First-principles data

RbYMnWO₆ in P2₁
functional: r2SCAN
maximum atomic magnetic moment μ_max: 3.92 μB
spontaneous magnetization: 0.00 T
energy gain of the FM state over the most stable alternative spin configuration: -10 meV per magnetic atom

BaLaMgRuO6 in I-4
functional: r2SCAN+rVV10
maximum atomic magnetic moment μ_max: 1.53 μB
spontaneous magnetization: 0.00 T
energy gain of the FM state over the most stable alternative spin configuration: -34 meV per magnetic atom

copper metavanadate in P1̄
functional: r2SCAN
remark: the magnetic order is undecided
maximum atomic magnetic moment μ_max: 0.65 μB
spontaneous magnetization: 0.11 T
energy gain of the FM state over the most stable alternative spin configuration: 0.0 meV per magnetic atom
experimental value: ordered moment = 0.7 μB (triclinic, for Cu, 0 K, powder neutron diffraction with NMR extrapolation)

V8O15 in P-1
functional: r2SCAN+U
maximum atomic magnetic moment μ_max: 1.35 μB
spontaneous magnetization: 0.50 T
magnitude of the spin polarisation of the Fermi-level density of states: 100 %
energy gain of the FM state over the most stable alternative spin configuration: 7 meV per magnetic atom

Mn₃B in Pnma
functional: r2SCAN
maximum atomic magnetic moment μ_max: 2.92 μB
spontaneous magnetization: 0.00 T
magnitude of the spin polarisation of the Fermi-level density of states: 0.00 %

murdochite-type Mg₆MnO₈
functional: r2SCAN
maximum atomic magnetic moment μ_max: 2.55 μB
spontaneous magnetization: 0.00 T
energy gain of the FM state over the most stable alternative spin configuration: -3 meV per magnetic atom

strontium nickel tungstate in P2₁/c
functional: r2SCAN
maximum atomic magnetic moment μ_max: 1.66 μB
spontaneous magnetization: 0.00 T
energy gain of the FM state over the most stable alternative spin configuration: -24 meV per magnetic atom
experimental value: Sr2NiWO6 (tetragonal B-site ordered double perovskite, I4/m): ordered moment = 1.9 μB (for Ni, 1.5 K, neutron powder diffraction)

Ce₃Ta₂N₆ in I4/mmm
functional: r2SCAN
remark: the magnetic order is undecided
maximum atomic magnetic moment μ_max: 0.91 μB
spontaneous magnetization: 0.22 T
magnitude of the spin polarisation of the Fermi-level density of states: 59 %
energy gain of the FM state over the most stable alternative spin configuration: 1 meV per magnetic atom

lithium manganese arsenate in Pnma
functional: r2SCAN+U
maximum atomic magnetic moment μ_max: 4.24 μB
spontaneous magnetization: 0.00 T
energy gain of the FM state over the most stable alternative spin configuration: -14 meV per magnetic atom

Sc₄MgNi in F4̄3m
functional: r2SCAN
remark: the magnetic order is undecided
maximum atomic magnetic moment μ_max: 0.21 μB
spontaneous magnetization: 0.13 T
magnitude of the spin polarisation of the Fermi-level density of states: 6 %

Rb₆Na₂MnW₆O₂₄·12H₂O in R3̄m
functional: r2SCAN+U+rVV10
remark: the magnetic order is undecided
maximum atomic magnetic moment μ_max: 2.72 μB
spontaneous magnetization: 0.04 T
energy gain of the FM state over the most stable alternative spin configuration: 0.0 meV per magnetic atom

Mn₂SbO₂(PO₄) in Pnma
functional: r2SCAN+U
maximum atomic magnetic moment μ_max: 4.13 μB
spontaneous magnetization: 0.00 T
energy gain of the FM state over the most stable alternative spin configuration: -9 meV per magnetic atom

Mn₂Fe₃ in C2/c
functional: r2SCAN
maximum atomic magnetic moment μ_max: 3.61 μB
spontaneous magnetization: 2.78 T
magnitude of the spin polarisation of the Fermi-level density of states: 47 %
energy gain of the FM state over the most stable alternative spin configuration: 44 meV per magnetic atom

K₃Co₂F₇ in I4/mmm
functional: r2SCAN
maximum atomic magnetic moment μ_max: 2.59 μB
spontaneous magnetization: 0.00 T
energy gain of the FM state over the most stable alternative spin configuration: -41 meV per magnetic atom

L21 Co₂MnAl
functional: r2SCAN
maximum atomic magnetic moment μ_max: 2.86 μB
spontaneous magnetization: 1.06 T
magnitude of the spin polarisation of the Fermi-level density of states: 37 %
energy gain of the FM state over the most stable alternative spin configuration: 40 meV per magnetic atom
experimental value: saturation magnetisation = 0.988 T (bulk)

NiVO₃ in P1̄
functional: r2SCAN+U
maximum atomic magnetic moment μ_max: 1.65 μB
spontaneous magnetization: 0.00 T
energy gain of the FM state over the most stable alternative spin configuration: -31 meV per magnetic atom

Hf₂Mn₃Ni in R3̄m
functional: r2SCAN
maximum atomic magnetic moment μ_max: 3.13 μB
spontaneous magnetization: 0.97 T
magnitude of the spin polarisation of the Fermi-level density of states: 8 %
energy gain of the FM state over the most stable alternative spin configuration: 14 meV per magnetic atom

BaDy2NiO5 in Immm
functional: r2SCAN+U
remark: 4f moments left out
maximum atomic magnetic moment μ_max: 1.60 μB
spontaneous magnetization: 0.00 T
energy gain of the FM state over the most stable alternative spin configuration: -58 meV per magnetic atom

Co₂ZnSi in P4/mmm
functional: r2SCAN
maximum atomic magnetic moment μ_max: 0.62 μB
spontaneous magnetization: 0.00 T
magnitude of the spin polarisation of the Fermi-level density of states: 0.00 %
energy gain of the FM state over the most stable alternative spin configuration: -13 meV per magnetic atom

Ti₄O₃N in Pm3̄m
functional: r2SCAN
maximum atomic magnetic moment μ_max: 0.71 μB
spontaneous magnetization: 0.04 T
magnitude of the spin polarisation of the Fermi-level density of states: 1 %

Ti₃Zn₂N in P4₁32
functional: r2SCAN
maximum atomic magnetic moment μ_max: 0.46 μB
spontaneous magnetization: 0.33 T
magnitude of the spin polarisation of the Fermi-level density of states: 45 %
energy gain of the FM state over the most stable alternative spin configuration: 9 meV per magnetic atom

Cr₂(PO₄)(P₂O₇) in C2/c
functional: HSE06
maximum atomic magnetic moment μ_max: 2.13 μB
spontaneous magnetization: 0.30 T
energy gain of the FM state over the most stable alternative spin configuration: 1 meV per magnetic atom

FeCo₂B in Pnma
functional: r2SCAN
maximum atomic magnetic moment μ_max: 2.79 μB
spontaneous magnetization: 1.70 T
magnitude of the spin polarisation of the Fermi-level density of states: 55 %

LiNi₂GaO₄ in Cmmm
functional: r2SCAN+U
maximum atomic magnetic moment μ_max: 1.66 μB
spontaneous magnetization: 0.00 T
energy gain of the FM state over the most stable alternative spin configuration: -119 meV per magnetic atom

Ti₃Fe in Fm3̄m
functional: r2SCAN
maximum atomic magnetic moment μ_max: 2.14 μB
spontaneous magnetization: 0.46 T
magnitude of the spin polarisation of the Fermi-level density of states: 50 %

popovite (Cu₅O₂(AsO₄)₂)
functional: r2SCAN+U
maximum atomic magnetic moment μ_max: 0.71 μB
spontaneous magnetization: 0.00 T
energy gain of the FM state over the most stable alternative spin configuration: -20 meV per magnetic atom

Ti₅NbC₃ in C2/m
functional: r2SCAN
remark: the magnetic order is undecided
maximum atomic magnetic moment μ_max: 0.06 μB
spontaneous magnetization: 0.04 T
magnitude of the spin polarisation of the Fermi-level density of states: 18 %

Ti4MoCo in P-3m1
functional: r2SCAN
maximum atomic magnetic moment μ_max: 1.24 μB
spontaneous magnetization: 0.00 T
magnitude of the spin polarisation of the Fermi-level density of states: 0.00 %
energy gain of the FM state over the most stable alternative spin configuration: -27 meV per magnetic atom

BaZnCoF₇ in P2₁/c
functional: r2SCAN+U
maximum atomic magnetic moment μ_max: 3.09 μB
spontaneous magnetization: 0.00 T
energy gain of the FM state over the most stable alternative spin configuration: -2 meV per magnetic atom

TiMnSb in P4/nmm
functional: r2SCAN
maximum atomic magnetic moment μ_max: 3.53 μB
spontaneous magnetization: 0.00 T
magnitude of the spin polarisation of the Fermi-level density of states: 0.00 %
energy gain of the FM state over the most stable alternative spin configuration: -22 meV per magnetic atom

nickel tungstate in P2/c
functional: HSE06
maximum atomic magnetic moment μ_max: 1.72 μB
spontaneous magnetization: 0.00 T
energy gain of the FM state over the most stable alternative spin configuration: -8 meV per magnetic atom
experimental value: ordered moment = 2.25 μB (single crystal, for Ni, single-crystal neutron diffraction)

Na₃FeO₃ in Cc
functional: r2SCAN+U
maximum atomic magnetic moment μ_max: 3.69 μB
spontaneous magnetization: 0.00 T
energy gain of the FM state over the most stable alternative spin configuration: -124 meV per magnetic atom